Simulation summary

[GFN1-xTB (tight binding)] monoclinic Al6AsP5 (Cm), -1% axial strain in the [001] direction: average volume per atom = 21.3 A^3/atom
[DFT-PBEsol] orthorhombic Pd2Si4VZr (Pmmm): electronic DOS in a window of about ±0.2 eV centered on the Fermi energy = 0.521 states/eV per atom
[DFT-PBEsol] cubic CoFeInTi (F-43m): electronic DOS in a window of about ±0.2 eV centered on the Fermi energy = 0.313 states/eV per atom, avg. Fermi velocity v_F = 2.143 10⁵ m/s
[rigid-ion Morse (force field)] orthorhombic BaO6SrZr2 (Amm2), +2% (100) biaxial strain (remark: doubtful): average volume per atom = 15.1 A^3/atom
[DFT-PBEsol] tetragonal Co3MnNi2Pt2 (P-4m2): minimum optical phonon frequency ω_min at the Γ point (imaginary modes negative) = 99.97 cm^-1
[rigid-ion Morse (force field)] tetragonal Ba4CaO5 (I4/m): Hill-averaged shear modulus G_H = 32.75 GPa, polycrystalline Young's modulus (Hill) = 83.73 GPa, C11 = 131.6 GPa, C12 = 38.29 GPa, C13 = 20.70 GPa, C33 = 143.6 GPa
[B3PW91] MgAl2SiO6 (P-3m1): absorption edge at α = 10 μm⁻¹ = 7.887 eV, R at 589 nm = 6.108 %, index of refraction at 589 nm = 1.657, extinction coefficient at 589 nm = 0.000, index of refraction at 193 nm = 1.816, extinction coefficient at 193 nm = 0.057
[hybrid DFT (HSE06)] alpha-lead(II) oxide, -1% axial strain in the [110] direction: computed E_gap = 1.86 eV; vs experiment: unstrained PbO (tetragonal alpha-PbO, P4/nmm): band gap = 1.9 eV (optical measurement)
[DFT (r2SCAN)] BaSr2Ti3O9 (P-3m1), +2.4% biaxial strain in the (0001) plane, other dimensions held: effective mass of electrons = 0.65 m0
[hybrid DFT (HSE06)] monoclinic LaMnO3 (lanthanum manganite) (C2/m) (remark: not the ground state): computed minimum direct band gap = 2.842 eV, maximum spin magnetic moment on a single atom = 3.406 Bohr magnetons; vs experiment: LaMnO3 (Pnma): ordered moment = 3.7 μB (for Mn)
[r2SCAN+rVV10] monoclinic CoCl3 (cobalt(III) chloride) (C2/m): compression modulus = 31 GPa
[r2SCAN+D3(BJ)] trigonal S4Se6Sn4Ti (P3m1): formation enthalpy = -0.65 eV atom⁻¹
[DFT (r2SCAN)] monoclinic Ag2Bi2NaRb3 (Pm): Hill-averaged shear modulus G_H = 6.31 GPa, polycrystalline Young's modulus (Hill) = 16.78 GPa, polycrystalline Poisson's ratio ν (Hill average) = 0.330, speed of sound (longitudinal, polycrystalline) = 2.201 km s⁻¹, isotropic aggregate V_S = 1.109 km s⁻¹
[PET-OMat-S (machine-learned potential)] triclinic AlCo2InO8 (P-1): compression modulus = 165 GPa
[r2SCAN+D3(BJ)] monoclinic C2H3N (acetonitrile) (P21/c) (remark: without LO-TO splitting): highest-frequency Γ mode without LO–TO splitting = 3127 cm^-1; vs experiment: highest zone-centre phonon = 3000 cm⁻¹ (81 K, infrared transmission)
[PBEsol0] rhombohedral AgCl3 (R-3m): average volume per atom = 25.8 A^3/atom